Simulation summary

NbV (Pm-3m); DFT-PBEsol; D_calc: 7.822 g/cm3; mean nearest-neighbour distance: 2.707 Å; a: 3.126 Å; mean separation ⟨d⟩ between vanadium and its 8 closest neighbors: 2.707 Å; mean separation ⟨d⟩ between niobium and its 8 closest neighbors: 2.707 Å
D022 TiAl3; DFT-PBEsol; enthalpy of formation: -0.41 eV atom⁻¹ [experiment: formation enthalpy -147.7 kJ/mol (298 K, direct reaction calorimetry)]